Calculated properties

Co2CdSi (P4/mmm), (110) surface, 3.9 Å film by DFT (PBE) => vacuum work function 4.53 eV
Te₂S (C2), substitutional Sb on the Te site, substituted fraction x = 1/16 by DFT (PBEsol) => cell length a 7.065 Å, cell length b 4.204 Å, cell parameter along the c axis 5.455 Å, mean nearest-neighbor distance dNN of the dopant site 2.546 Å, per-atom volume change ΔV/V0 -1.167 %
In, (0001) film, about 8 Å thick, with Ag for the outermost In by DFT (PBE) => electronic density of states near the Fermi level (within about 0.2 eV) 0.389 states/eV per atom
Zn₂MgO₃ (P6₃mc), substitutional Ni on the Zn site (site 1 of 2), substituted fraction x = 1/12 by DFT (PBEsol) => cell length a 3.259 Å, cell parameter along the c axis 15.44 Å, average distance from the impurity site to the 4 nearest atoms 1.958 Å, per-atom volume change ΔV/V0 -0.212 %
TiN(110), 8.9 Å slab by DFT (PBEsol) => vacuum work function 3.12 eV [experiment: TiN (Fm-3m): work function 3.74 eV (approximate value)]
BiSnSbTe₄ (R3m), substitutional Pb on the Bi site, substituted fraction x = 1/4 by PET-OMat-S (machine-learned potential) (remark: doubtful: it includes the strain energy of another functional's geometry) => energy of substitution -0.22 eV
dhcp Al(0001) (P6₃/mmc), 16.2 Å slab by rSCAN => electronic density of states near the Fermi level (within about 0.2 eV) 0.445 states/eV per atom
TiFeB2 (Pmn21) by PET-OMat-S (machine-learned potential) (remark: not the ground state) => average volume per atom 9.2 Å3/atom
SiGe (Imm2), (010) surface, 17.8 Å film, hydrogen-capped by DFT (PBE) => calculated band gap 0.86 eV [experiment: Si0.5Ge0.5 (alloy, amorphous): optical gap 1.43 eV (film, hydrogenated a-Si,Ge:H, about 50 at.% Ge, magnetron sputtered, Tauc plot)]
Re₂Ti (P6₃/mmc) by DFT (PBEsol) => elastic stiffness constant C33 415.4 GPa, elastic stiffness constant C44 63.14 GPa, highest zone-center phonon frequency of the computed cell 281.0 cm^-1, VRH Poisson's ratio 0.380, polycrystalline P-wave velocity 5.052 km/s, polycrystalline transverse sound velocity 2.223 km/s
Ruddlesden-Popper SnBa₂O₄(001) (I4/mmm), 6.6 Å slab by DFT-LDA => surface energy 0.64 J/m2
Sn₄SSe₂Te (Pmmm) by DFT (PBE) => average volume per atom 28.1 Å3/atom
PtS2 (P-3m1), sheet, 1 layer by rSCAN (remark: doubtful: it includes the strain energy of another functional's geometry) => ΔHf -0.44 eV/atom
Ba3SrH6N2Se12 (P-6), P substituting for Se (2-fold site), 1 in 12 by DFT (PBE) => calculated widest gap in the density of states around EF 0.289 eV, calculated ε(lowest unoccupied) − ε(highest occupied) 0.289 eV
BaCdSbF (P4/nmm), (100) surface, 4.6 Å film by DFT (PBE) (remark: doubtful) => smallest interatomic separation 2.560 Å
wurtzite GaN (P63mc), (10-10) surface, 5.5 Å film by vdW-DF-cx (remark: doubtful: it includes the strain energy of another functional's geometry) => surface energy 1.87 J/m2
LaAgO2 (R-3m), (11-20) surface, 3.8 Å film by PBE+D3 (remark: doubtful: it includes the strain energy of another functional's geometry) => surface energy 0.88 J/m2
hexagonal ReB₂ (P6₃/mmc), substitutional Ga on the B site, substituted fraction x = 1/16 by AM05 => electronic density of states near the Fermi level (within about 0.4 eV) 0.219 states/eV per atom
matlockite-type BaFCl (P4/nmm), (100) surface, 4.4 Å film by DFT-LDA (remark: doubtful: it includes the strain energy of another functional's geometry) => surface energy 0.42 J/m2
AlGaAs₂(010) (Pmc2₁), 13.8 Å slab by PBE0@PBE => CBM depth below vacuum 3.28 eV
Cu3BrI2 (Imm2), (100) surface, 4.2 Å film by PET-OMAD-S (machine-learned potential) => surface energy 0.15 J/m2
wurtzite InSb(101̄0) (P6₃mc), 4.0 Å slab by DFT (PBE) => surface energy 0.27 J/m2
PtS (P4₂/mmc), neutral Pt vacancy, biaxially strained by -1% in the (001) plane, cell of 32 atoms by DFT (PBE) (remark: doubtful) => total magnetic moment per cell 0.401 μB, maximum atom-resolved spin moment 0.050 μB
Bi₄Te₃S₃, nanosheet by DFT (PBEsol) => mixing enthalpy ΔH_mix with respect to Bi₂Te₃ and Bi₂S₃ in the same 2D structure 43.17 meV/atom
Na₃SbSe₃S (R3m) by DFT (PBE) (remark: doubtful) => mean electronic dielectric constant ε∞ 5.573, n_avg (long-wavelength limit, mean over directions) 2.361
orthorhombic tridymite (SiO₂) (C222₁) by DFT (PBE) => average volume per atom 15.7 Å3/atom [experiment: volume 15.08 Å³/atom (diffraction)]
Fe₈S₄Te₃Se, nanosheet by WC => electronic density of states near the Fermi level (within about 0.4 eV) 0.740 states/eV per atom
BAl₂P₂As(100) (Imm2), 7.3 Å slab by PBE0@PBE => CBM depth below vacuum 3.97 eV
Mg2Zn3O5 (C2/m), N substituting for O (site 1 of 3), 1 in 15 by SevenNet-0+D3(BJ) (machine-learned potential) => energy of substitution 4.10 eV
FeLiP (P4/nmm), substitutional Cu on the Fe site, substituted fraction x = 1/8 by BLYP (remark: doubtful: it includes the strain energy of another functional's geometry) => energy of substitution 0.80 eV
Co (Fm-3m), (001) surface, 8.7 Å film by RPBE => vacuum work function 4.44 eV [experiment: Co (fcc, Fm-3m): work function 5 eV]
alpha-AlAsO₄ by MACE-MPA-0 (machine-learned potential) => ΔHf -2.15 eV/atom [experiment: formation enthalpy -1431.1 kJ/mol, or -2.4721 eV/atom (298.15 K)]